formula & symmetry & case & observed & method & remark & result \\
\hline
Nb3Pt3SnGeSi2 & Pm & with the lattice vectors of Nb3Co3SnGeSi2 & - & DFT-r2SCAN & - & density of states within about 0.2 eV of the Fermi level 0.364 states/eV per atom \\
TiAu & Pm-3m & with the lattice vectors of TiPd & unstrained TiAu (orthorhombic Pmma): ordered moment = 0.15 μB (for Ti, neutron diffraction) & AM05 & - & density of states within about 0.2 eV of the Fermi level 1.544 states/eV per atom; mean Fermi velocity 3.031 10⁵ m/s; spin polarisation near the Fermi level 3.87 %; largest spin moment on one atom 0.085 μB \\
Li4SbVO6 & C2 & - & - & MACE-MPA-0 (machine-learned potential) & - & shear modulus (Hill average) 48.11 GPa; Young's modulus (Hill average) 122.9 GPa; Poisson's ratio (Hill average) 0.277; longitudinal speed of sound in a polycrystal 6.077 km/s; transverse speed of sound in a polycrystal 3.373 km/s; elastic Debye temperature 524.5 K \\
Ga2Al2P3As & Amm2 & uniaxial strain ∥ [010]: -2.4% & - & DFT-PBE & - & volume 21.2 Å³/atom \\
HfMoN2 & P4/mmm & - & - & MS2 & - & density of states within about 0.2 eV of the Fermi level 0.625 states/eV per atom; mean Fermi velocity 4.808 10⁵ m/s \\
ordered Sr0.5Ca0.5 & P4/mmm & - & - & DFT-r2SCAN & without LO-TO splitting & highest zone-center phonon frequency 137 cm-1 \\
rock-salt scandium nitride & Fm-3m & (001) in-plane biaxial strain of -3% & unstrained ScN (Fm-3m): volume = 11.39 Å³/atom (diffraction) & DFT-PBE & - & volume 11.0 Å³/atom \\
NiCu3 & Cmmm & - & - & AM05 & - & volume 11.0 Å³/atom \\
NbSiC2 & P63mc & - & - & PET-OMat-S (machine-learned potential) & - & bulk modulus 184 GPa \\
SnSiGe2 & Pmm2 & - & - & DFT-PBEsol & - & lattice constant a 4.103 Å; lattice constant b 4.134 Å; lattice constant c 5.854 Å; density 4.884 g/cm³; mean distance to the nearest neighbour 2.488 Å \\
BaFe2Al9 & P6/mmm & -1.5% biaxial (0001) strain at constant perpendicular cell length & - & DFT-PBE & - & energy relative to the unstrained cell 5.127 meV/atom; mean in-plane stress, positive in tension -3.115 GPa \\
SnPtSe4 & - & isolated sheet, biaxially strained in plane by +2% & - & DFT-PBEsol & - & electron affinity 4.66 eV \\
Zn2SbBr & P3m1 & with the lattice vectors of Zn2AsBr & - & PBE+D3(BJ) & - & density of states within about 0.2 eV of the Fermi level 0.153 states/eV per atom \\
ordered Na1.5Li1.5Bi & P3m1 & - & - & PET-MAD-S 1.6 (machine-learned potential) & without LO-TO splitting & highest zone-center phonon frequency 305 cm-1 \\
baddeleyite-type titanium dioxide & - & -1.5% biaxial (010) strain at constant perpendicular cell length & - & PET-OMat-S (machine-learned potential) & - & energy relative to the unstrained cell 4.814 meV/atom; mean in-plane stress, positive in tension -5.531 GPa \\
InSc2AlS6 & R3 & - & - & DFT (LDA) & doubtful: it includes the strain energy of another functional's geometry & formation energy -1.51 eV/atom \\
TiZr2Zn & R-3m & with the lattice vectors of TiZr2Al & - & DFT-PBE & - & net magnetic moment 0.00 μB/atom \\
Ga6P3AsSb2 & Pm & - & - & SevenNet-0 (machine-learned potential) & - & formation energy -0.28 eV/atom \\
CaOsS3 & I4/mcm & - & - & DFT-PBE & - & volume 19.2 Å³/atom \\
Li2SrNb2O7 & Cmcm & -1.5% uniaxial strain along [010] & - & DFT-r2SCAN & - & theoretical smallest direct gap 2.252 eV \\
Pb2SnHfO6 & P4/mmm & - & - & DFT-PBE & - & volume 14.2 Å³/atom \\
BiIn3SeTe5 & Cm & - & - & MACE-MPA-0+D3(BJ) (machine-learned potential) & - & volume 30.2 Å³/atom \\
bismuth oxide & P-3m1 & - & Bi2O3 (P21/c): band gap = 2.8 eV (approximate) & revTPSS & - & theoretical band gap 1.02 eV \\
Sr2MgWO6 & I4/m & -2% biaxial strain in the (001) plane & unstrained Sr2MgWO6 (I4/m): optical gap = 3.6 eV (onset of absorption, approximate) & PBE0 & - & theoretical band gap 5.22 eV \\
tungsten & Im-3m & - & C44 = 160.6 GPa (single crystal, 300 K), Poisson's ratio = 0.28 (bulk), longitudinal speed of sound = 5.18 km/s (298 K, annealed), transverse speed of sound = 2870 m/s (bcc), Debye temperature = 310 K (approximate value) & DFT-r2SCAN & - & elastic constant C44 147.1 GPa; Poisson's ratio (Hill average) 0.293; longitudinal speed of sound in a polycrystal 5.290 km/s; transverse speed of sound in a polycrystal 2.860 km/s; elastic Debye temperature 379.4 K \\
ordered MnSe0.5Te0.5 & - & isolated sheet & - & optB88-vdW & not the ground state & net magnetic moment 1.64 μB/atom \\
WCrS2Se2 & P3m1 & (0001) in-plane biaxial strain of -1% & - & DFT-PBE & - & theoretical band gap 0.22 eV \\
Sn2AuIn & Fm-3m & - & - & SCAN & doubtful & density of states within about 0.2 eV of the Fermi level 0.409 states/eV per atom; mean Fermi velocity 8.131 10⁵ m/s \\
TaNb2P3 & Imm2 & +1.5% [010]/[100] shear strain & - & DFT-PBEsol & - & mean distance to the nearest neighbour 2.506 Å; shortest distance from P to its first shell of neighbours 2.504 Å; longest distance from P to its first shell of neighbours 2.542 Å \\
PdPtNi2 & Pmm2 & - & - & DFT-PBEsol & - & density of states within about 0.2 eV of the Fermi level 1.713 states/eV per atom; mean Fermi velocity 2.066 10⁵ m/s; spin polarisation near the Fermi level -68.90 %; largest spin moment on one atom 0.803 μB \\
In6AlP4As3 & R3m & +1% uniaxial strain along [0001] & - & GFN1-xTB (tight binding) & - & energy relative to the unstrained cell 0.648 meV/atom; uniaxial stress, positive in tension 0.791 GPa \\
boron nitride & Fmm2 & external pressure of 2 GPa & BN (hexagonal, AA' stacking, P63/mmc) at ambient pressure: highest zone-centre phonon = 1367 cm⁻¹ (infrared spectroscopy) & GFN1-xTB (tight binding) & without LO-TO splitting & highest zone-center phonon frequency 1266 cm-1 \\